DFT (r2SCAN) predicts that YCo2Ga [Fm-3m] has a ΔEf of -0.13 eV/atom.

hybrid DFT (HSE06) predicts that 2H-WSeS has a calculated Eg of 1.67 eV. In experiments on WSeS (P3m1), the optical gap is 1.84 eV (film, 1 layer, photoluminescence band centre).

DFT-PBEsol gives a SrZr2N3(01-11) slab [P-3m1] a work function of 2.10 eV.

DFT (r2SCAN) predicts that BaAlSiO4F [P21/c] has a bulk modulus B of 66 GPa.

DFT (r2SCAN) gives Bi25VO40 [C2] an ε_STH − ε_VBM of 1.86 eV and a self-trapping energy of the hole polaron of 0.94 eV.

r2SCAN+rVV10 gives Cs2InAlTe4 [C2] a ΔEf of -0.94 eV/atom.

DFT (r2SCAN) predicts that a Na(211) slab [P42/mnm] has a surface energy per unit area of 0.24 J/m². Experimentally, Na (Im-3m) has a mean surface energy of 0.28 J/m².

r2SCAN+rVV10 predicts that a CaMgTe2(102) slab [I-42d] has an ionization potential of 5.68 eV.

DFT (r2SCAN) predicts that Al2Si6C7O [Pmc21] has a mean atomic volume of 10.5 Å3/atom.

DFT (r2SCAN) gives a CuZnScO3(01-12) slab [R3m] a surface energy per unit area of 1.40 J/m².

DFT (r2SCAN) predicts that Be2SnGe2As2Te [P-4m2] has a mean atomic volume of 22.7 Å3/atom.

DFT (r2SCAN) gives a Ru3GaAs2(101) slab [Pnma] (remark: on (101), C next to Ga and Ru, H to Ru) a r2SCAN energy of CH4 fragments coadsorbed on neighboring sites of -0.37 eV.

HSE06+D3 predicts that Mg2ScAl5Te5S6 [R-3m] has a calculated Eg^dir of 3.14 eV, a calculated Eg (with SOC) of 2.68 eV, a volumetric mass density of 3.78 g/cm3 and a formation energy with respect to competing phases of 42 meV atom⁻¹.

r2SCAN+rVV10 predicts that a CoTe3(001) slab [Pnnm] (no spin) has a surface energy per unit area of 0.52 J/m².

r2SCAN+rVV10 gives a CaHfGe2Se6(0001) slab [R3] a surface energy per unit area of 0.14 J/m².

DFT (r2SCAN) predicts that La5IrS4 [I4/m] has a mean atomic volume of 26.2 Å3/atom.